As measured, AgInO2 (R-3m) has a volume of 14.63 Å³/atom (diffraction). LDA predicts that tetragonal silver indium oxide (P4/mmm, No. 123) has an atomic volume of 14 Å^3/atom.
PBEsol predicts that tetragonal Ti4CN (I-4m2, No. 119) has an atomic volume of 13 Å^3/atom.
RPBE predicts that cubic V2Ni (Fm-3m, No. 225) has an atomic volume of 15 Å^3/atom.
PBEsol predicts that rhombohedral Cd2Mg2TeSe3 (R3m, No. 160) has an atomic volume of 29 Å^3/atom.